DFT results

SiH₂F₂ (space group C2/c) / mBEEF (remark: doubtful: it includes the strain energy of another functional's geometry) / E_form -1.67 eV per atom
MgBePbGeAs₄ (space group C2) / HSE06 / E_form -0.21 eV per atom
As₄S₃ (space group R-3m) / SevenNet-l3i5 (machine-learned potential) (remark: doubtful: it includes the strain energy of another functional's geometry) / E_form -0.03 eV per atom
V5Si (space group Cmmm) / rMS-RPBEl (remark: doubtful: it includes the strain energy of another functional's geometry) / E_form -0.27 eV per atom
Zr₅Cd₂C₃ (space group R-3m) / optB86b-vdW (remark: doubtful: it includes the strain energy of another functional's geometry) / E_form -0.71 eV per atom
Ba4ZnCd (space group P4/nmm) / r2SCAN (remark: doubtful: it includes the strain energy of another functional's geometry) / E_form -0.19 eV per atom
Ca3Al3Si2NbO14 (space group P321) / WC (remark: doubtful: it includes the strain energy of another functional's geometry) / E_form -3.13 eV per atom
C₁₄H₈Te₂ (space group P2₁/c) / rVV10 / E_form 0.06 eV per atom
Mo5Ru (space group C2/m) / PBEsol / E_form 0.24 eV per atom
BaHgSn (space group P6₃/mmc) / PBEsol+D3(BJ) (remark: doubtful: it includes the strain energy of another functional's geometry) / E_form -0.65 eV per atom
Sn₃Si (space group Imm2) / LDA / E_form 0.11 eV per atom
Te2O2SeS (space group Pm) / r2SCAN (remark: doubtful: it includes the strain energy of another functional's geometry) / E_form -0.48 eV per atom
USb2O6 (space group P-3m1) / PBEsol / E_form -1.98 eV per atom
CdBAsO₅ (space group P3₁21) / PBEsol / E_form -1.63 eV per atom
GaAl3P3Sb (space group R3m) / PBEsol / E_form -0.37 eV per atom
Ti₄CdSiC₂ (space group P-6m2) / MS1 / E_form -0.69 eV per atom
Sc₃PO₂ (space group C2/c) / r2SCAN / E_form -2.52 eV per atom
YLu₂As₃ (space group I4/mmm) / r2SCAN / E_form -1.75 eV per atom
CaPdGa₂Ge (space group I4mm) / SevenNet-0 (machine-learned potential) / E_form -0.60 eV per atom
RePt₃O₆ (space group Cmmm) / PBEsol / E_form -0.49 eV per atom
Mg₂Pd₂TeSeO₁₂ (space group C2) / r2SCAN+rVV10 / E_form -1.29 eV per atom
Pb3Ge5 (space group R3m) / WC (remark: doubtful: it includes the strain energy of another functional's geometry) / E_form 0.21 eV per atom
MgGaF₅ (space group C2/c) / PBEsol / E_form -2.98 eV per atom
Ni2CuAl (space group P2/m) / MACE-MPA-0 (machine-learned potential) / E_form -0.27 eV per atom; vs observed: Ni2CuAl (alloy, Pm-3m): formation enthalpy -155.6 kJ/mol, or -0.4032 eV/atom (high-temperature direct reaction calorimetry)
Pb₂ZnSeTe₂ (space group I4/mmm) / PET-OMat-S (machine-learned potential) / E_form -0.32 eV per atom
Ru2CoNiAl4 (space group Immm) / r2SCAN / E_form -0.72 eV per atom
rock-salt SnSe / TM / E_form -0.46 eV per atom; vs observed: SnSe (Pnma): formation enthalpy -89.96 kJ/mol, or -0.4662 eV/atom
SnReS₂Se₂ (space group P-3m1) / LDA (remark: doubtful: it includes the strain energy of another functional's geometry) / E_form -0.21 eV per atom
Ga5NPAs3 (space group Cm) / PBEsol / E_form -0.27 eV per atom
VMo5 (space group Cmmm) / HSE06 / E_form -0.09 eV per atom
Hf₂MoSe₂Te₄ (space group P3m1) / PET-OMat-S (machine-learned potential) (remark: doubtful: it includes the strain energy of another functional's geometry) / E_form -0.56 eV per atom
Mo4AgGeC2 (space group P-6m2) / HSE06 / E_form 0.05 eV per atom